First-principles data

Q: What does DD-r2SCANH give for tetradecafluoropentacene (C2/m) (pressure: 4 GPa)?
A: The calculated smallest direct gap is 3.900 eV.
Measurements on C22F14 (P21/c) find an optical gap of 1.78 eV (film, spectroscopic ellipsometry).

Task: estimate the GGA-PBEsol result for pyrite-type platinum diphosphide.
Answer: calculated smallest direct gap 1.553 eV

Q: What does B3PW91 give for CsCu$_2$P (I4$_1$/amd) (pressure: 2 GPa)?
A: The calculated smallest direct gap is 2.266 eV.

Task: estimate the HSE result for Ba$_3$Pd$_4$SrTe$_4$ (C2).
Answer: calculated smallest direct gap 0.943 eV

Q: What does HSE03 give for In5SbS9 (P31m)?
A: The calculated smallest direct gap is 2.130 eV.

Task: estimate the SCAN result for HfSSe$_5$Sn$_2$ (P3m1).
Answer: calculated smallest direct gap 1.202 eV

Q: What does GGA-PBEsol give for pyrochlore-type indium pyrosilicate (+2% (001) biaxial strain)?
A: The calculated smallest direct gap is 2.105 eV.

Task: estimate the AM05 result for AlAsSSe3 (P1).
Answer: calculated smallest direct gap 1.195 eV

Task: estimate the HSE06+D3 result for krypton (R$\bar{3}$m).
Answer: calculated smallest direct gap 8.647 eV, shear modulus (Hill average) 0.87 GPa, Young's modulus (Hill average) 2.22 GPa, energy relative to the fcc structure 0.05 meV/atom and Poisson's ratio (Hill average) 0.272
Measurements on Kr (solid, Fm-3m) find a band gap of 11.62 eV (4.2 K, exciton absorption series limit).

Q: What does MS2 give for ordered GaTe$_{0.5}$Se$_{0.5}$ (P$\bar{3}$m1) (pressure: 4 GPa)?
A: The calculated smallest direct gap is 0.675 eV.
Experiment gives GaTe0.5Se0.5 (alloy, monoclinic, C2/m) a band gap of 1.8 eV (nanostructure, photoluminescence).

Q: What does HSEsol give for Al$_2$PoTe$_2$ (Imm2)?
A: The calculated smallest direct gap is 1.233 eV and the hole mass (harmonic mean over directions) is 0.550 m_e.

Q: What does HSE give for PdSnSe3 (C2/m)?
A: The calculated smallest direct gap is 1.755 eV.

Q: What does AM05 give for Cd$_5$MgSTe$_5$ (Cm) (constrained to the Ca$_5$MgTe$_5$S lattice)?
A: The calculated smallest direct gap is 0.353 eV.

Task: estimate the HSE result for Hg$_2$MgPb$_2$Te$_5$ (Imm2).
Answer: calculated smallest direct gap 1.397 eV

Task: estimate the GGA-PBEsol result for In2AlP2As (P3m1).
Answer: calculated smallest direct gap 0.551 eV

Q: What does HSE give for Cs2PbZn2S4 (C2/m) (-0.8% biaxial strain in the (001) plane)?
A: The calculated smallest direct gap is 2.678 eV and the median energy of the optical transitions is 6.254 eV.

Task: estimate the MS0 result for CdMg$_7$S$_6$Se$_2$ (P3m1) (+3% biaxial strain in (0001), no Poisson relaxation).
Answer: calculated smallest direct gap 2.911 eV

Q: What does HSE give for PbFCl-type lanthanum sulfofluoride (+1% (001) biaxial strain)?
A: The calculated smallest direct gap is 2.281 eV.
Experimentally, unstrained LaSF (P4/nmm) has a band gap of 2.71 eV (powder, diffuse reflectance).

Q: What does HSE give for BaPb2Te3 (P-3m1)?
A: The calculated smallest direct gap is 1.636 eV and the hole mass (harmonic mean over directions) is 0.392 m_e.

Task: estimate the GW (G0W0@PBE) result for AgO$_2$Rb$_5$Se (P4/mmm).
Answer: calculated smallest direct gap 2.589 eV

Q: What does DFT-LDA give for Br$_2$SSn$_2$ (R$\bar{3}$m)?
A: The calculated smallest direct gap is 0.655 eV.

Task: estimate the PBE0 result for CdPb$_4$S$_3$Se$_2$ (I4/mmm).
Answer: calculated smallest direct gap 1.771 eV

Q: What does WC give for HfZrO2Se2 (Pmm2)?
A: The calculated smallest direct gap is 0.648 eV.

Task: estimate the PBE0 result for Li7BiO6 (R3).
Answer: calculated smallest direct gap 4.561 eV

Task: estimate the HSE result for Mg2CdZnTe4 (I-42m) (+1% biaxial strain in the (001) plane).
Answer: calculated smallest direct gap 2.387 eV, energy relative to the unstrained cell 0.840 meV/atom and mean in-plane stress, positive in tension 0.432 GPa

Task: estimate the AM05 result for K5AgO2Se (P4/mmm).
Answer: calculated smallest direct gap 1.716 eV

Task: estimate the HSE result for BrCsO$_3$U (P2$_1$/m) (under uniaxial strain of +3% in the [010] direction, other dimensions fixed).
Answer: calculated smallest direct gap 3.517 eV

Task: estimate the evGW0@r2SCAN result for AlGaInSb$_3$ (Cm) (uniaxially strained by -1.5% along [001]) (remark: doubtful: the k-mesh, or the interpolation on it, may be too coarse).
Answer: calculated smallest direct gap 1.200 eV

Task: estimate the GGA-PBEsol result for cubic perovskite lanthanum aluminium oxide (+2% (001) biaxial strain).
Answer: calculated smallest direct gap 3.281 eV
Experimentally, unstrained LaAlO3 (perovskite, R-3c) has a band gap of 5.6 eV.

Q: What does HSE give for BeHg$_3$S$_4$ (P$\bar{4}$3m)?
A: The calculated smallest direct gap is 1.501 eV, the hole mass (harmonic mean over directions) is 0.866 m_e, the shear modulus (Hill average) is 25.56 GPa, the Young's modulus (Hill average) is 68.11 GPa, the elastic constant C11 is 88.76 GPa and the elastic constant C12 is 57.01 GPa.

Task: estimate the DFT-LDA result for KLiCdO2 (C2/m).
Answer: calculated smallest direct gap 1.353 eV

Q: What does HSE06@PBE give for MgPbSSe (P$\bar{6}$m2) (-0.8% (0001) biaxial strain)?
A: The calculated smallest direct gap is 1.569 eV.